Computed values

According to HISS+SOC, SnGe5Si2 (Cmm2) (+3% biaxial strain in the (001) plane) has a volume of 24 Å³/atom.

According to OFR2, tetragonal TeSe2 (P41212) has a volume of 30 Å³/atom.

According to MACE-MPA-0 (machine-learned potential), Zn2SnSiN4 (I-4) has a volume of 12 Å³/atom.

At the GGA-PBEsol level, cubic CaTe (Pm-3m) (pressure: 1.5 GPa) shows a volume of 28 Å³/atom. When CaTe (Fm-3m) at ambient pressure is measured, the volume is 31.93 Å³/atom (diffraction).

According to PET-MAD-S 1.6 (machine-learned potential), tetragonal RuPb2 (I4/mcm) (pressure: 4.5 GPa) has a volume of 21 Å³/atom.

According to GGA-PBEsol, KInTe2 (I4/mcm) has a volume of 33 Å³/atom. In experiments on it, the volume is 33.78 Å³/atom (296 K, diffraction).

At the r2SCAN meta-GGA level, trigonal TaNb2RuN4 (P3m1) shows a volume of 11 Å³/atom.

According to HSE06 hybrid DFT, monoclinic Ti2PtSi2 (C2/m) has a volume of 15 Å³/atom.

At the LAK level, SnHfO3 (R3m) (-1.5% biaxial strain in the (0001) plane) shows a volume of 14 Å³/atom.

At the GGA-PBEsol level, hexagonal Ti2N (P63/mmc) shows a volume of 12 Å³/atom. As measured, Ti2N (I41/amd) has a volume of 12.58 Å³/atom (diffraction).

At the PET-OMat-S (machine-learned potential) level, tetragonal Rb2CaMgAs2 (P-4m2) shows a volume of 32 Å³/atom.

At the r2SCAN+D4 level, Cs2AlGaF8 (I4/mmm) shows a volume of 15 Å³/atom.